DFT results

HSE06 predicts that V₂MoNi [#123] (P = 3 GPa) has a calculated energy gap of 0.00 eV.

HSE06 predicts that MgHgZn₂TeSe₃ [#8] (-3% isotropic strain within the (001) plane) has a V/N of 26.1 Å³ per atom.

PET-OMat-S (machine-learned potential) gives BaMgAg₂V₂O₈ [#147] (-1.6% [0001] uniaxial strain) a V/N of 14.1 Å³ per atom.

r2SCAN gives 9R-barium ruthenate (+2% isotropic strain within the (0001) plane) a (0001) out-of-plane strain of -1.131 %.

In the lab, LuNiO3 (Pnma) shows an ordered moment of 1.4 μB (for Ni, the larger of two Ni sites' moments, at 2 K, by neutron diffraction, on a powder). HSE12 gives LuNiO3 [Pnma] (+6.75% shear strain between [010] and [100]) a largest atomic spin magnetic moment of 1.271 Bohr magnetons.

HSE06 predicts that Al₃Ga₅C₆ [#6] has a calculated energy gap of 1.55 eV.

r2SCAN predicts that ZrNi₃Ge₂ [#194] (constrained to the TiNi₃Ge₂ lattice) has a mean nearest-neighbor separation of 2.426 Å and a ⟨d_NN⟩ (Zr site, 14-fold coordination) of 2.763 Å.

In experiments on unstrained C28H14Cl2N4 (P-1), the volume is 11.19 Å³/atom (274 K, diffraction). rev-vdW-DF2 gives C₂₈H₁₄Cl₂N₄ [#2] (+0.75% isotropic strain within the (001) plane) a V/N of 10.9 Å³ per atom.

LDA gives PbSnTe₂ [#38] (remark: doubtful: it includes the strain energy of another functional's geometry) a ΔE_f of -0.25 eV/atom.

r2SCAN predicts that Ba₃N₂ (barium nitride) [#12] has a mean distance between the Ba site and its first-shell neighbors of 2.884 Å.

LDA gives LaY2RhPd2Ge3 [Amm2] a V/N of 18.9 Å³ per atom.

r2SCAN predicts that BaHOBr [P63mc] has a bulk modulus of 31 GPa.

SOGGA gives Cs₂PdH₆ [#225] (remark: without LO-TO splitting) a maximum zone-center phonon frequency (no LO-TO splitting) of 1951 cm^-1.

PBEsol predicts that Mo₃VS₈ [#187] (-1.5% isotropic strain within the (0001) plane) has an average DOS within approximately ±0.4 eV of the Fermi level of 0.202 states/eV per atom, a spin polarization near E_F of -5.97 % and a largest atomic spin magnetic moment of 0.452 Bohr magnetons.

r2SCAN gives LuVNO [#123] (+3% isotropic strain within the (001) plane) a V/N of 12.3 Å³ per atom.

BEEF-vdW predicts that LiSc₂BiO₆ [#146] (under biaxial strain of -2.25% in the (0001) plane, other dimensions fixed) has a calculated direct gap E_g,dir of 2.176 eV.